Computed values

Ba4Au3 (R-3m) | GGA-PBEsol (remark: without LO-TO splitting) | highest Γ-point phonon frequency: 87 cm^-1
MoPd5 (Cmmm) | MEAM (force field) (remark: without LO-TO splitting) | highest Γ-point phonon frequency: 234 cm^-1
La2CoMnO6 (R-3) | GGA-PBEsol (remark: without LO-TO splitting) | highest Γ-point phonon frequency: 613 cm^-1; vs measured: La2CoMnO6 (P21/c): highest zone-centre phonon = 642 cm⁻¹ (polycrystal, 295 K, Raman)
TaPd (P4/mmm) | SevenNet-0 (machine-learned potential) (remark: without LO-TO splitting) | highest Γ-point phonon frequency: 108 cm^-1